Computed values

| crystal | space group | system | functional | remark | volume [Å³ per atom] | measured |
|---|---|---|---|---|---|---|
| Mg2RhIn | Cmcm | - | DFT-PBEsol | - | 17.4 | - |
| Cr3Sr2Ge2 | Pmma | - | DFT-PBE | - | 22.9 | - |
| PtZr2HfTe8 | P2/m | - | rev-vdW-DF2 | - | 28.8 | - |
| Cu3AgSe2 | C2/m | - | MACE-MPA-0 (machine-learned potential) | - | 18.0 | - |
| Ni3PdB2 | Fmm2 | +2% axial strain in the [100] direction | MACE-MPA-0 (machine-learned potential) | - | 9.7 | - |
| TaFe4Au | F-43m | - | EAM (force field) | - | 13.1 | - |
| SrSi2-type barium disilicide | - | - | DFT-r2SCAN | - | 25.5 | BaSi2 (P-3m1): volume = 25.20 Å³/atom (diffraction) |
| Cd5S4Se | I4/m | +1% uniaxial strain along [001] | DFT-r2SCAN | - | 21.0 | - |
| C8H12S4 | P-1 | - | rVV10 | - | 10.9 | - |
| cubic Laves phase Ni2Sc | - | at p = 2.5 GPa | AM05 | - | 12.9 | Ni2Sc (Fd-3m) at ambient pressure: volume = 13.72 Å³/atom (diffraction) |
| BaKTeF | P4/nmm | - | DFT-PBEsol | - | 29.9 | - |
| CaLaGeSn | Amm2 | - | PET-MAD-S 1.6 (machine-learned potential) | - | 28.7 | - |
| Sn2HfS4Se2 | Cm | - | PET-MAD-S 1.6+D3(BJ) (machine-learned potential) | - | 24.0 | - |
| NaBrF2 | R-3m | (0001) biaxial strain, ε = -1.2% | DFT-PBEsol | - | 17.9 | - |
| SrCaLa2Ag2Te6 | Pm | - | MACE-MPA-0 (machine-learned potential) | - | 33.2 | - |
| Ag9Li | Pmmm | - | DFT-r2SCAN | - | 17.1 | - |
| SeOH2 | Pca2_1 | at p = 1.5 GPa | rev-vdW-DF2 | - | 11.3 | - |
| NiCoV2Si2 | P-4m2 | (001) biaxial strain, ε = -0.5% | MACE-MPA-0 (machine-learned potential) | - | 13.6 | - |
| Zn2LaGeC | Cmcm | (001) biaxial strain, ε = -0.8% | PET-MAD-S 1.6 (machine-learned potential) | - | 17.2 | - |
| Zn3Sc2Si | Fmmm | - | HISS | - | 16.9 | - |
| LiSr2CuO4 | P4/mmm | - | B3PW91 | - | 13.2 | - |
| Cu2CaSi2 | I4/mmm | - | DFT-r2SCAN | - | 16.1 | volume = 16.32 Å³/atom (diffraction) |
| CdPb3Se4 | P4/mmm | -3% axial strain in the [110] direction | DFT-r2SCAN | - | 27.4 | - |
| B20 PtAl | P213 | - | HSEsol | - | 14.2 | - |
| KGaPbS4 | I-4 | - | SCAN | - | 29.4 | - |
| CsSe3 | P-1 | +0.8% uniaxial strain along [001] | PET-OMat-S+D3(BJ) (machine-learned potential) | - | 34.1 | - |
| GdSn3 | Pm-3m | - | HSE12s | not the ground state | 26.1 | volume = 25.46 Å³/atom (diffraction) |
| C26H10N4 | P-1 | at 6 GPa | r²SCAN+rVV10 | doubtful: the cell isn't fully relaxed | 8.5 | C26H10N4 (P-1) at ambient pressure: volume = 12.45 Å³/atom (100 K, diffraction) |
| V2Pt3Zn | P4/mmm | - | DFT-r2SCAN | - | 14.1 | - |
| PbGe2Si3N8 | Pm | - | DFT-PBEsol | - | 12.1 | - |
| Si4AsN3O2 | P1 | P1 atomic arrangement with 42% mixed pairs | MACE-MPA-0 (machine-learned potential) | - | 13.7 | - |
| MoCs2I3Br3 | P-3m1 | (0001) biaxial strain, ε = +2% | DFT-r2SCAN | - | 40.7 | - |